At the r2SCAN level, Ba5P2Br4 (No. 12) shows a volume of 41.1 Å³/atom. At the HSEsol level, K3AsS4 (I-43m) shows a volume of 27.4 Å³/atom. According to PBE, ErNiSn intermetallic (No. 189) has a volume of 19.8 Å³/atom. Experimentally, ErNiSn (Pnma) has a volume of 19.88 Å³/atom (diffraction). At the r2SCAN+U level, SmNiO2(OH) (Pmc21) shows a volume of 10.1 Å³/atom. At the r2SCAN level, potassium iron zirconium selenide (KFeZr2Se5) (No. 11) shows a volume of 26.8 Å³/atom. At the PBE level, gadolinium manganese chloride (Gd3Mn3Cl) (No. 187) shows a volume of 24.0 Å³/atom. According to PBE, sodium gallium hydride (Na2GaH5) (No. 12) has a volume of 15.0 Å³/atom. According to r2SCAN+rVV10, KOH·2H2O (No. 107) has a volume of 8.6 Å³/atom. At the r2SCAN+rVV10 level, wurtzite LiBr (No. 186) shows a volume of 24.5 Å³/atom. When LiBr (Fm-3m) is measured, the volume is 20.81 Å³/atom (diffraction). According to r2SCAN, vacancy-ordered double perovskite Rb2TeI6 (P4/mnc) has a volume of 44.9 Å³/atom. According to HSE06, sodium uranium nitride (NaUN2) (No. 166) has a volume of 15.0 Å³/atom. According to r2SCANh, lithium beryllium nitride (LiBeN) (No. 14) has a volume of 8.3 Å³/atom. Experiment gives it a volume of 8.58 Å³/atom (diffraction). According to r2SCAN, Eu2AlO3N (I4mm) has a volume of 11.9 Å³/atom. At the r2SCAN level, rhenium iron boride (Re2FeB2) (No. 71) shows a volume of 10.0 Å³/atom. According to r2SCAN, beta-CoCsO2 has a volume of 18.9 Å³/atom. According to r2SCAN+U, chromium titanium oxide (CrTiO3) (No. 2) has a volume of 10.3 Å³/atom. At the r2SCAN level, Na5Tl2Bi intermetallic (No. 160) shows a volume of 27.3 Å³/atom. According to r2SCAN, PrAg4Zn (R3m) has a volume of 19.5 Å³/atom. At the r2SCAN level, Zr4Ir4Sn3 intermetallic (No. 215) shows a volume of 22.8 Å³/atom. According to r2SCAN+rVV10, Au2RbBr6Cl (No. 9) has a volume of 31.0 Å³/atom. At the r2SCAN level, sodium plutonium fluoride (NaPuF4) (No. 174) shows a volume of 13.4 Å³/atom. According to HSE06, LiPO3 (P-1) has a volume of 11.3 Å³/atom. Experiment gives LiPO3 (P21/c) a volume of 11.91 Å³/atom (diffraction). At the r2SCAN+rVV10 level, Cs2CuCoC6N6 (No. 225) shows a volume of 17.5 Å³/atom. At the r2SCAN+rVV10 level, rhodium antimonide (Rh2Sb) (No. 225) shows a volume of 17.8 Å³/atom. Experimentally, Rh2Sb (Pnma) has a volume of 15.89 Å³/atom (diffraction). At the r2SCAN level, Cu8Ge2S9 (I-4m2) shows a volume of 17.9 Å³/atom. According to PBE, Pd5Au2Hg intermetallic (No. 139) has a volume of 16.7 Å³/atom. At the HSEsol level, Na2BaSbH (P4/mbm) shows a volume of 26.6 Å³/atom. At the r2SCAN level, Mn2Pd intermetallic (No. 139) shows a volume of 14.9 Å³/atom. At the r2SCAN level, Mn4Ni3CuAs4 (P-43m) shows a volume of 15.1 Å³/atom. At the r2SCAN level, rubidium nickel oxide (RbNi2O4) (No. 11) shows a volume of 13.1 Å³/atom. According to HSE06, tin oxide (SnO2) (No. 8) has a volume of 13.3 Å³/atom. Experimentally, SnO2 (P42/mnm) has a volume of 11.97 Å³/atom (diffraction). At the r2SCAN+rVV10 level, titanium tin sulfide (TiSnS3) (No. 11) shows a volume of 23.8 Å³/atom.